r2SCAN+rVV10 run on Ag3AlLa2 [No. 69] finished: average volume per atom = 23.9 A^3/atom
DFT-PBEsol run on W2Mo2P5As3 [Cm], at 1.5 GPa finished: average volume per atom = 15.2 A^3/atom
rev-vdW-DF2 run on IrMoRhW [No. 47] finished: average volume per atom = 14.7 A^3/atom
PET-OMat-S (machine-learned potential) run on CGe5Si4 [No. 44], pressure: 10 GPa finished: average volume per atom = 17.8 A^3/atom
MACE-MPA-0 (machine-learned potential) run on Fe2Ni9Pb [No. 123] finished: average volume per atom = 12.0 A^3/atom
BEEF-vdW run on As2CaCo [No. 129], pressure: 6 GPa finished: average volume per atom = 17.9 A^3/atom
MACE-MPA-0+D3(BJ) (machine-learned potential) run on Al2N4SnZn [No. 6] finished: average volume per atom = 12.1 A^3/atom
PET-MAD-S 1.6+D3(BJ) (machine-learned potential) run on indium(II) selenide [No. 12], ε_biax = -1% in the (100) plane (remark: doubtful: it relaxed to a cell whose proportions differ from the given one's by over 8%) finished: average volume per atom = 26.4 A^3/atom
HSE12s run on MoNi7 [P-6m2], -1% biaxial strain in the (0001) plane finished: average volume per atom = 10.7 A^3/atom
vdW-DF-cx run on germanium(II) sulfide [No. 74] finished: average volume per atom = 27.4 A^3/atom; vs lab value: GeS (Pnma): volume = 20.48 Å³/atom (diffraction)
vdW-DF run on C2H8BrN [No. 12] finished: average volume per atom = 10.6 A^3/atom
DFT-PBEsol run on Se4Ti3 [No. 12], pressure: 2 GPa finished: average volume per atom = 18.3 A^3/atom